SCAN gives Hf2ZrTiO8 [Pmm2] (pressurized to 1.5 GPa) a computed direct band gap of 3.261 eV.

DFT (LDA) gives HfTiVTe6 [P3m1] (fixed HfZrVTe6 cell) a computed band gap of 0.00 eV.

PET-OMat-S (machine-learned potential) gives Cd2Hg3Se2Te3 [Imm2] (-3% isotropic strain within the (001) plane) a mean atomic volume of 33.4 Å³/atom.

DFT (LDA) predicts that Ba2BiTaO6 [I4/m] (remark: without LO-TO splitting) has a maximum zone-center phonon frequency (no LO-TO splitting) of 783 cm⁻¹.

DFT (PBEsol) predicts that a free-standing 2D crystal of LuLaTe6 (ε_biax = +1.2% in plane) has an energy relative to the unstrained structure of 3.980 meV/atom and an average in-plane stress σ2D (+ tensile, − compressive) of 2.151 N/m.

DFT (LDA) gives MnFe2Al [I4/mmm] a maximum spin magnetic moment on a single atom of 1.977 μ_B.

DFT (PBE) gives CaCN2 [R-3m] ([11-20] axis strained uniaxially by -2.4%) a computed band gap of 3.61 eV.

DFT (LDA) gives LiYPCl [R3m] (+0.75% isotropic strain within the (0001) plane) a directional harmonic mean hole mass ⟨1/mh*⟩⁻¹ of 1.738 mₑ.

DFT (PBEsol) gives beta-Ge3N4 [P6_3/m] (+1% isotropic strain within the (0001) plane) a lowest q = 0 optical phonon frequency ν_opt (minus sign if imaginary) of 105.2 cm⁻¹ and a relative permittivity εr (electronic contribution, averaged over directions) of 5.255.

hybrid DFT (HSE06) gives TiS2 [P-3m1] (fixed SnS2 cell) a computed direct band gap of 1.038 eV.

DFT (r2SCAN) gives Cs2ClBr [Fm-3m] (remark: without LO-TO splitting) a maximum zone-center phonon frequency (no LO-TO splitting) of 97 cm⁻¹.

DFT (PBEsol) gives Ta3SiC4 [P-43m] (+3% [001] uniaxial strain, lateral dimensions fixed) a density of states within about 0.2 eV of the Fermi energy of 0.573 states/eV per atom, an energy relative to the unstrained structure of 10.43 meV/atom and a uniaxial stress (+ tensile, − compressive) of 8.494 GPa.

WC gives Ga3Al3N5P [Cm] a density of states within about 0.4 eV of the Fermi energy of 0.019 states/eV per atom.

PBE+D3(BJ) predicts that NbWS2Se2 [P3m1] has a mean atomic volume of 19.1 Å³/atom.

DFT (PBE) gives V6Co8Ni8Ge7 [Fm-3m] a mean atomic volume of 12.2 Å³/atom.

DFT (PBEsol) gives Zn4S3Se [Pm] a mean atomic volume of 20.0 Å³/atom.

DFT (PBE) gives Ti4FePb2 [I4/mcm] a lattice constant a of 10.59 Å and a unit-cell parameter c of 4.946 Å.

BLYP predicts that YCoGa5 [P4/mmm] (pressurized to 6 GPa) has a density of states within about 0.2 eV of the Fermi energy of 0.277 states/eV per atom.

DFT (PBE) predicts that cubic perovskite LiSrH3 has a Voigt-Reuss-Hill Poisson ratio ν_VRH of 0.095, an isotropic aggregate VP of 6.018 km/s, a polycrystalline transverse sound velocity of 4.026 km/s and a θD from elastic constants of 585.6 K.

DFT (PBE) predicts that BaSrTi2S6 [P-6m2] has a mean atomic volume of 23.0 Å³/atom.

DFT (LDA) gives rhombohedral KNbO3 (+1.6% isotropic strain within the (0001) plane) an energy relative to the unstrained structure of 6.543 meV/atom and a mean in-plane stress (negative in compression) of 5.072 GPa.

DFT (PBEsol) gives rocksalt VO (+1.5% isotropic strain within the (110) plane) a density of states within about 0.4 eV of the Fermi energy of 0.656 states/eV per atom, a maximum spin magnetic moment on a single atom of 1.821 μ_B, an energy relative to the unstrained structure of 1.240 meV/atom and a mean in-plane stress (negative in compression) of 1.503 GPa.

DFT (PBEsol) predicts that CsTlF2 [P4/mmm] has a lowest q = 0 optical phonon frequency ν_opt (minus sign if imaginary) of -141.5 cm⁻¹.

In experiments on unstrained CrSi2 (P6422), the highest zone-centre phonon is 456 cm⁻¹ (single crystal, 295 K, circularly polarised Raman). PET-OMat-S+D3(BJ) (machine-learned potential) gives C40 CrSi2 ([0001] axis strained uniaxially by -1.2%) (remark: without LO-TO splitting) a maximum zone-center phonon frequency (no LO-TO splitting) of 501 cm⁻¹.